Calculated properties

With PBEsol+D3(BJ), we obtain for romarchite (SnO) (remark: without LO-TO splitting) a highest zone-center phonon of 478 cm-1. With PET-OMat-S (machine-learned potential), we obtain for cubic In₄As₃P [No. 215] (under biaxial strain of +1.6% in the (001) plane) (remark: without LO-TO splitting) a highest zone-center phonon of 273 cm-1. Calculations on cubic Ag₂O (+3.6% [001]/[110] shear strain) with DFT (r2SCAN) (remark: without LO-TO splitting) yield a highest zone-center phonon of 554 cm-1. When unstrained Ag2O (Pn-3m) is measured, the highest zone-centre phonon is 540 cm⁻¹ (powder, 300 K, far-infrared absorption). Calculations on rhombohedral Zn₂STe [No. 160] (under biaxial strain of +0.8% in the (0001) plane) with Stillinger-Weber (force field) (remark: without LO-TO splitting) yield a highest zone-center phonon of 413 cm-1. Calculations on tetragonal ZrHfCN [No. 123] with DFT-PBE (remark: without LO-TO splitting) yield a highest zone-center phonon of 538 cm-1. With DFT-PBEsol, we obtain for L10 NiCu (+1% strain applied along the [100] axis) (remark: without LO-TO splitting) a highest zone-center phonon of 289 cm-1. Calculations on trigonal Al₃PAs₂ [No. 156] with DFT-PBEsol (remark: without LO-TO splitting) yield a highest zone-center phonon of 426 cm-1. Calculations on Li2CuBi [Fm-3m] with PET-MAD-S 1.6 (machine-learned potential) (remark: without LO-TO splitting) yield a highest zone-center phonon of 332 cm-1. Calculations on gamma-InSe [No. 160] (-1% strain applied along the [0001] axis) with DFT (LDA) (remark: without LO-TO splitting) yield a highest zone-center phonon of 230 cm-1. When unstrained InSe (gamma (layered), R3m) is measured, the highest zone-centre phonon is 227 cm⁻¹ (Raman). Calculations on Na6LiAuS4 [C2/m] with DFT-PBE (remark: without LO-TO splitting) yield a highest zone-center phonon of 490 cm-1. Calculations on rhombohedral Al₅P₃As₂ [No. 160] with GFN1-xTB (tight binding) (remark: without LO-TO splitting) yield a highest zone-center phonon of 431 cm-1. With DFT (r2SCAN), we obtain for tetragonal GaAuSeTe [No. 123] (remark: without LO-TO splitting) a highest zone-center phonon of 183 cm-1.